Calculated properties

crystal; space group; case; method; remark; volume per atom [Å³/atom]; measured
B2 CoGa; Pm-3m; +0.75% biaxial strain in the (111) plane; OFR2; -; 11.5; unstrained CoGa (Pm-3m): volume = 11.92 Å³/atom (diffraction)
bismuth niobate; Cmc21, No. 36; ε_[100] = +1%, uniaxial; DFT (r2SCAN); -; 13.9; unstrained BiNbO4 (P-1): volume = 13.55 Å³/atom (diffraction)
manganese cobalt silicide Mn5CoSi6; Immm, No. 71; -; HSE12s; "not the ground state; doubtful"; 17.0; -
TiGeO4; I41/amd, No. 141; -; SCAN+rVV10; -; 10.4; -